Computed values

| Formula | Space group | System | expt. | Theory | V/N [Å3/atom] |
|---|---|---|---|---|---|
| Pd2NiO3 | Pnma | - | - | r²SCAN | 12 |
| InMg4PSe4 | Pmc2_1 | - | - | r2SCAN+rVV10 | 26 |
| antimony arsenide (SbAs) | Pbam | - | SbAs (R-3m): volume 25.35 Å³/atom (diffraction) | r2SCAN+rVV10 | 27 |
| LaIBr | R3m | - | - | r2SCAN+D4 | 38 |
| AuCu3Te2 | I4_132 | - | - | r2SCAN+rVV10 | 19 |
| Hf2ZnCaN4 | Cm | - | - | r²SCAN | 12 |
| Ga9W | C2/m | - | - | r²SCAN | 19 |
| VPtSbS6 | P2/m | - | - | r2SCAN+rVV10 | 21 |
| Ga2Fe2Te5 | C2 | - | - | r2SCAN+rVV10 | 30 |
| Bi3GaTe6 | C2/m | - | - | r2SCAN+rVV10 | 35 |
| MoSnAu2S6 | P1 | - | - | r2SCAN+rVV10 | 23 |
| TiGaO3 | Cmcm | - | - | r2SCAN+U | 11 |
| MnMo2Hf | Fm-3m | - | - | r²SCAN | 16 |
| InAg2Ge | Cmcm | NM calculation | - | r²SCAN | 20 |
| Li2KCs2I5 | C2/m | - | - | r²SCAN | 42 |
| AlSn2Bi | R3m | - | - | r2SCAN+rVV10 | 34 |
| In2FeSe3S | P1 | - | - | r2SCAN+rVV10 | 25 |
| RbKAg2N2O6F2 | Imm2 | - | - | r²SCAN | 16 |
| zinc orthotellurate (Zn3TeO6) | C2/c | - | volume 11.32 Å³/atom (293 K, diffraction) | r²SCAN | 11 |
| LiCuNi3O8 | R-3m | - | - | r2SCAN+U | 10 |
| ordered CdTe0.5Se0.5 | Pmc2_1 | - | - | r2SCAN+rVV10 | 31 |
| ZrLa2O5 | P2_1/c | - | - | r²SCAN | 14 |
| Mo4MnCoNiB7N7Se2S6Cl6 | P3 | - | - | r2SCAN+rVV10 | 16 |
| Al4Ru5Fe | P4/mmm | - | - | r²SCAN | 13 |
| Ti3C | C2/m | - | - | r²SCAN | 15 |
| cadmium selenide (CdSe) | Fm-3m | - | CdSe (P63mc): volume 28.05 Å³/atom (diffraction) | r2SCAN+rVV10 | 23 |
| calcium sulfate (CaSO4) | P3_121 | - | CaSO4 (Cmcm): volume 12.73 Å³/atom (diffraction) | r²SCAN | 13 |
| Sn3Bi2Te6 | R-3m | - | - | r2SCAN+rVV10 | 34 |
| RuAg3Cl6 | Pna2_1 | - | - | r2SCAN+rVV10 | 22 |
| Cs6CaSn8 | Pa-3 | - | - | HSEsol | 52 |
| Bi3Co | R32 | - | - | r2SCAN+rVV10 | 29 |
| Au2ZrAsP | P2_1/m | - | - | r2SCAN+rVV10 | 18 |